Computed values

In2Al4N5As (space group P3m1, no. 156), lead incorporated on the indium sublattice (Pb(In)) (site 2 of 2), 1 in 8; MS-PBEl (remark: doubtful); total spin moment per cell 0.126 Bohr magnetons; largest atomic spin magnetic moment 0.048 Bohr magnetons
BaAl2Se2Te2 (space group Cccm, no. 66); mBEEF; directionally averaged hole effective mass (harmonic mean) 0.740 m_e
(100) CaPtAuAl2 surface (space group P4/nmm, no. 129), 8.6 Å film; HSE06 hybrid DFT (remark: doubtful: it includes the strain energy of another functional's geometry); E_surf 1.09 J m-2
Mn2Co4AlSn (space group C2/m); DFT-LDA; DOS near E_F (about ±0.4 eV) 0.598 states/eV per atom; spin polarisation of the electronic states near the Fermi level 51.97 %; largest atomic spin magnetic moment 2.732 Bohr magnetons
VNCl4 (space group P-1, no. 2), neutral nitrogen vacancy (Vac(N)), 36-atom cell, from the pure elements; r2SCAN+D3(BJ); formation energy -1.64 eV
Sc4CoZnGa2 (space group R-3m, no. 166), neutral cobalt-on-zinc antisite (Co(Zn)), 32-atom cell; vdW-DF-cx; DOS near E_F (about ±0.4 eV) 0.603 states/eV per atom; spin polarisation of the electronic states near the Fermi level 1.20 %; total spin moment per cell 2.78 Bohr magnetons; largest atomic spin magnetic moment 1.008 Bohr magnetons
Mn11Si5 (space group Pm-3m), neutral Mn vacancy (next to 8 Mn), 32-atom cell; r2SCAN meta-GGA; DOS near E_F (about ±0.4 eV) 0.516 states/eV per atom; spin polarisation of the electronic states near the Fermi level -7.79 %; total spin moment per cell 25.34 Bohr magnetons; largest atomic spin magnetic moment 2.556 Bohr magnetons
ordered AlP0.25As0.75 (space group Pm, no. 6), neutral arsenic interstitial (As(i)), 32-atom cell; DFT-LDA (remark: doubtful); total spin moment per cell 0.297 Bohr magnetons; largest atomic spin magnetic moment 0.104 Bohr magnetons
Rh2PtAl (space group I-4m2, no. 119), indium incorporated on the aluminum sublattice (In(Al)), 1 in 8; BEEF-vdW; DOS near E_F (about ±0.4 eV) 1.017 states/eV per atom
Ge3Si2C (space group P3m1), (11-20) surface, 5.5 Å film; r2SCAN meta-GGA; computed energy gap 0.00 eV
Ga2SbS4 (space group I4/m, no. 87), germanium incorporated on the antimony sublattice (Ge(Sb)), 1 in 4; DFT-LDA (remark: doubtful: it includes the strain energy of another functional's geometry); substitution energy 0.14 eV
MgMnAu2 (space group Fm-3m, no. 225); PET-OMat-S (machine-learned potential) (remark: without LO-TO splitting); highest phonon wavenumber at q = 0 (without LO–TO splitting) 240 1/cm
Nb4VC2N3 (space group P3m1, no. 156), cobalt incorporated on the vanadium sublattice (Co(V)), 1 in 4; DFT (PBEsol) (remark: doubtful); total spin moment per cell 0.734 Bohr magnetons
SnS (space group I4/m), (100) surface, 5.5 Å film; HSE06 hybrid DFT; EA 3.51 eV; vs measured: SnS (orthorhombic (GeS-type, Pnma)): electron affinity = 3.78 eV ((100) face, photoemission plus optical absorption)
Ba2Sr2P2O (space group I4/mmm), (100) surface, 4.8 Å film; HSE06 hybrid DFT; ionization potential (IP) 2.47 eV
Zr3Co2Ga4 (space group P-6); r2SCAN meta-GGA; length of lattice vector a 6.621 Å; c 3.798 Å